First-principles data

formula & symmetry & system & method & remark & mean atomic volume [A^3/atom] & experiment \\
\hline
trigonal Al3PN2 & No. 156 & - & PBEsol & - & 13.2 & - \\
bct indium & - & +1.2% uniaxial strain parallel to [100] & PBE+D3 & - & 26.6 & unstrained In (I4/mmm): volume 26.14 Å³/atom (diffraction) \\
cubic boron arsenide & No. 216 & +0.8% (111) biaxial strain & optB88-vdW & - & 14.2 & unstrained BAs (F-43m): volume 13.63 Å³/atom (diffraction) \\
trigonal GaBP2 & No. 156 & - & WC & - & 15.7 & - \\
alpha-Ti & P63/mmc & - & GFN1-xTB (tight binding) & - & 18.3 & volume 17.64 Å³/atom (diffraction) \\
aluminum arsenide (AlAs) & - & - & PBE & - & 23.6 & volume 22.67 Å³/atom (diffraction) \\
MoSi2-type PdTi2 & No. 139 & - & PBEsol & - & 15.5 & volume 16.00 Å³/atom (diffraction) \\
hexagonal InTi2N & No. 194 & - & PBEsol & - & 14.0 & - \\
tetragonal yttrium nickel borocarbide (YNi2B2C) & No. 139 & - & PBE & - & 10.9 & - \\
hexagonal AlAuSc & No. 186 & - & PBEsol & - & 17.9 & - \\
orthorhombic MoAl & No. 65 & - & PET-OMAD-S (machine-learned potential) & - & 14.9 & - \\
GeSiC2 & R3m & +3% biaxial strain in the (0001) plane & PET-OMAD-S+D3(BJ) (machine-learned potential) & - & 11.9 & - \\
tetragonal NiZr2 & No. 140 & - & SevenNet-l3i5 (machine-learned potential) & - & 18.5 & volume 18.32 Å³/atom (diffraction) \\
anatase (titania) & - & 2.5 GPa & Buckingham (force field) & - & 11.2 & TiO2 (I41/amd) at ambient pressure: volume 11.36 Å³/atom (diffraction) \\
cesium silver antimony chloride double perovskite & - & +3.6% (111) biaxial strain & WC & - & 30.0 & unstrained Cs2AgSbCl6 (Fm-3m): volume 30.32 Å³/atom (213 K, diffraction) \\
indium(III) nitride (InN) & - & 20 GPa & r2SCAN+D3(BJ) & - & 13.9 & InN (P63mc) at ambient pressure: volume 15.39 Å³/atom (diffraction) \\
c-boron nitride & - & 4 GPa & r2SCAN+D3(BJ) & - & 5.8 & BN (F-43m) at ambient pressure: volume 5.91 Å³/atom (diffraction) \\
tetragonal lanthanum aluminum germanide (LaAlGe) & No. 129 & - & PW91 & - & 23.3 & LaAlGe (I41md): volume 23.23 Å³/atom (diffraction) \\
tetragonal Al5NbTaTi & No. 123 & - & PET-OMAD-S (machine-learned potential) & - & 16.0 & - \\
B2 CuPd & No. 221 & 5 GPa & r²SCAN & - & 12.9 & CuPd (Pm-3m) at ambient pressure: volume 13.34 Å³/atom (diffraction) \\
tetragonal lead diselenide (PbSe2) & No. 136 & - & r²SCAN & - & 31.0 & - \\
zinc-blende GaP & F-43m & -1.2% biaxial strain in the (001) plane & PET-OMAD-S (machine-learned potential) & - & 19.8 & unstrained GaP (F-43m): volume 20.24 Å³/atom (diffraction) \\
hexagonal close-packed rubidium & - & - & SevenNet-0 (machine-learned potential) & doubtful: the result may have an error that comes from the set-up or the analysis & 91.2 & Rb (Im-3m): volume 88.14 Å³/atom (77 K, diffraction) \\
tetragonal Au2Sc & No. 139 & - & MACE-MPA-0 (machine-learned potential) & - & 18.8 & - \\